rorisite (CaFCl), biaxially strained by -1.5% in the (001) plane
functional: HSE06@PBE
calculated band gap Eg: 7.34 eV

wurtzite GaN
functional: HSE06
calculated band gap Eg: 3.24 eV
lab value: band gap 3.4 eV (2H)

9R Li (R-3m)
functional: PBE
calculated band gap Eg: 0.00 eV
lab value: band gap 0 eV (a metal, no gap)

half-Heusler LiZnAs (F-43m)
functional: AM05
calculated band gap Eg: 0.68 eV
lab value: band gap 1.51 eV (300 K, optical absorption edge)

HfNbSi2 (P4/mmm)
functional: optB86b-vdW
calculated band gap Eg: 0.00 eV

YTi3N4 (Pm-3m)
functional: PBEsol
calculated band gap Eg: 0.00 eV

ZnAl2Se4 (I-4), on the lattice of CdAl2Se4
functional: HSE06@PBE
calculated band gap Eg: 2.86 eV
lab value: unstrained ZnAl2Se4 (I-4): band gap 3.52 eV (13 K, optical energy gap)

L12 Pt3Pb
functional: PBEsol
calculated band gap Eg: 0.00 eV

GaAlNP (Pmm2)
functional: PBEsol
calculated band gap Eg: 0.00 eV

half-Heusler TiNiSi, +2.4% axial strain in the [001] direction
functional: GW (G0W0 from PBE)
calculated band gap Eg: 1.06 eV

RbLuTe2 (R-3m)
functional: HSE06@PBE
calculated band gap Eg: 1.97 eV

MgO (Fm-3m), +1% biaxial strain in the (110) plane
functional: PBE0@PBE
calculated band gap Eg: 6.98 eV
lab value: unstrained MgO (rocksalt, Fm-3m): band gap 7.5 eV (approximate value)

half-Heusler ScNiSb (F-43m)
functional: PBEsol
calculated band gap Eg: 0.26 eV
lab value: band gap 0.38 eV (Arrhenius fit of resistivity)

LiRuAl2 (Fm-3m), on the lattice of LiRuGa2
functional: PBEsol
calculated band gap Eg: 0.00 eV

wurtzite BP
functional: GW (G0W0 from PBE)
calculated band gap Eg: 1.65 eV
lab value: BP (phase not stated): band gap 2.1 eV (indirect, approximate)

zinc-blende GaP (F-43m), +1.2% biaxial strain in the (001) plane
functional: LDA
calculated band gap Eg: 1.23 eV
lab value: unstrained GaP (sphalerite, F-43m): band gap 2.24 eV (298 K)

Sr4H4BrCl3 (I4mm)
functional: PBEsol
calculated band gap Eg: 3.74 eV

antifluorite Li2Te (Fm-3m)
functional: PBE0@PBE
calculated band gap Eg: 3.77 eV

Y2ZnCu (Fm-3m)
functional: PBEsol
calculated band gap Eg: 0.00 eV

cubic CdS (F-43m), biaxially strained by +2.25% in the (110) plane
functional: HSE06@PBE
calculated band gap Eg: 1.85 eV
lab value: unstrained CdS (sphalerite, F-43m): band gap 2.4 eV

TiSiC2 (P3m1), -1% axial strain in the [1-100] direction
functional: PBEsol
remark: doubtful: the k-points may have missed a band edge, or a crossing of bands
calculated band gap Eg: 1.02 eV

In2AsN (P-4m2)
functional: PBEsol
calculated band gap Eg: 0.00 eV

SnSiO4 (I-4)
functional: LAK
calculated band gap Eg: 3.94 eV

B1 NaI
functional: HSE06
calculated band gap Eg: 4.78 eV
lab value: band gap 5.8 eV

rock-salt SrS, biaxially strained by +1.5% in the (111) plane
functional: HSE06@PBE
calculated band gap Eg: 3.44 eV
lab value: unstrained SrS (Fm-3m): band gap 4.32 eV (an indirect gap, at an unstated temperature)

rock-salt SrSe, +6.75% [001]/[110] shear strain
functional: GLLB-SC
calculated band gap Eg: 4.05 eV
lab value: unstrained SrSe (NaCl type, Fm-3m): optical gap 3.73 eV (300 K, absorption edge)

InAlPAs (Pmm2), biaxially strained by -0.5% in the (001) plane
functional: r2SCAN+D4
calculated band gap Eg: 1.43 eV

BaMg2Sb2 (P-3m1), biaxially strained by +1.6% in the (0001) plane
functional: HSE06@PBE
calculated band gap Eg: 1.30 eV

BN (F-43m)
functional: LDA
calculated band gap Eg: 4.47 eV
lab value: band gap 6.0 eV (cubic)

GaAlSb2 (P-4m2), biaxially strained by -1.2% in the (001) plane
functional: rSCAN
calculated band gap Eg: 0.68 eV

cubic NbC, biaxially strained by +1.6% in the (001) plane
functional: r2SCAN
calculated band gap Eg: 0.00 eV
lab value: unstrained NbC (Fm-3m): band gap 0 eV (a metal, no gap)

KO3Br (R3m)
functional: HSE06
calculated band gap Eg: 5.06 eV